compound  symmetry  measured  method  V/N [Å^3/atom]
HgSi<sub>2</sub>O<sub>5</sub>  P-1, no. 2  -  r²SCAN0  15.1
Lu-Co compound Lu<sub>5</sub>Co<sub>3</sub>  P4/ncc, no. 130  -  DFT (PBEsol)  19.5
Ag2NiV2O7  C2/c  -  r²SCAN+U  12.9
TiW7  P4/mmm  -  DFT (r2SCAN)  15.8
Sb2TeSe2  P-3m1  Sb2TeSe2 (R3m): volume 28.79 Å³/atom (diffraction)  r²SCAN+rVV10  29.6
Na2Pt3Sb  P63/mmc  -  DFT (r2SCAN)  18.8
ZnSb<sub>2</sub>Se  R3m, no. 160  -  HSEsol  28.1
UNpTi  P-6m2  -  DFT (r2SCAN)  18.0
full-Heusler Ru<sub>2</sub>TiGe  -  -  r²SCAN+rVV10  13.7
beta-NaFeO2-type cadmium germanium nitride  -  -  r²SCANh  13.0
cadmium gold tin oxide CdAu<sub>2</sub>SnO<sub>4</sub>  P2/m, no. 10  -  r²SCAN+rVV10  14.7
zinc manganese oxide Zn<sub>4</sub>MnO<sub>5</sub>  I-4m2, no. 119  -  r²SCAN+U  12.1
manganese iron oxide MnFeO<sub>3</sub>  P-1, no. 2  -  r²SCAN+U  10.2
yttrium nitride Y<sub>3</sub>N<sub>2</sub>  R-3m, no. 166  -  r²SCAN+D4  18.4
Ca2LaGa3O8  Pmc21  -  hybrid DFT (HSE06)  12.0
Tm<sub>2</sub>CdO<sub>2</sub>Cl<sub>4</sub>  P-3m1, no. 164  -  r²SCAN+D4  20.5